Calculated properties

Compound & Space group & observed & Theory & Volume [Å³/atom] \\
\hline
Rb3Al2(PO4)3 & Cmc21 & - & r²SCAN & 16.3 \\
Ba(O$_{2}$)$_{3}$ & C2/c & - & r²SCAN & 17.9 \\
Al$_{2}$CS & P$\bar{4}$m2 & - & r²SCAN & 15.2 \\
SrMgP$_{3}$O$_{2}$N$_{5}$ & P2$_{1}$/c & - & r²SCAN & 11.8 \\
MgCd$_{4}$S$_{5}$ & I$\bar{4}$ & - & r2SCAN+rVV10 & 24.5 \\
MgSnO$_{3}$ (magnesium metastannate) & I4/mcm & - & r²SCAN & 11.8 \\
caesium silver bismuth chloride double perovskite & Fm$\bar{3}$m & volume 31.43 Å³/atom (293 K, diffraction) & r2SCAN+rVV10 & 30.8 \\
RbAuO$_{2}$ & Cmcm & volume 20.89 Å³/atom (diffraction) & r²SCAN & 21.6 \\
Ag$_{2}$GaBSe$_{4}$ & I$\bar{4}$ & - & r²SCAN & 22.0 \\
BaMo6Se6 & P-6 & - & r²SCAN & 24.3 \\
Ba$_{2}$Ag$_{2}$ZnO$_{2}$Se$_{2}$ & Cmce & - & r²SCAN & 20.6 \\
α-MnMoO4 & C2/m & volume 14.23 Å³/atom (diffraction) & r2SCAN+U & 14.4 \\
paraelectric tin hexathiohypodiphosphate & - & volume 22.66 Å³/atom (diffraction) & r²SCAN & 24.1 \\
Ba$_{2}$La(CO$_{3}$)$_{3}$F & P2$_{1}$/m & volume 13.68 Å³/atom (diffraction) & r²SCAN & 13.7 \\
simmonsite (Na$_{2}$LiAlF$_{6}$) & - & volume 10.63 Å³/atom (293 K, diffraction) & r²SCAN & 10.3 \\
BaSnS3 & Pnma & - & r2SCAN+rVV10 & 24.4 \\
K$_{3}$Sm(PO$_{4}$)$_{2}$ & P2$_{1}$/m & - & r²SCAN & 14.1 \\
Mn2Ru(CN)6 & P-31m & - & r²SCAN & 14.1 \\
SbSeS$_{5}$ & P1 & - & r2SCAN+rVV10 & 28.3 \\
SrLa$_{3}$Mn$_{3}$CrO$_{12}$ & R3 & - & r2SCAN+U & 11.7 \\
BaSr2Hf2O7 & I4/mmm & - & r²SCAN & 15.0 \\
farringtonite (tribasic magnesium phosphate) & - & volume 12.18 Å³/atom (diffraction) & r²SCAN & 12.2 \\
In2MoO6 & P42/mnm & - & r²SCAN & 12.3 \\
Ag$_{3}$BO$_{3}$ (silver(I) orthoborate) & R32 & volume 13.59 Å³/atom (diffraction) & r²SCAN & 13.4 \\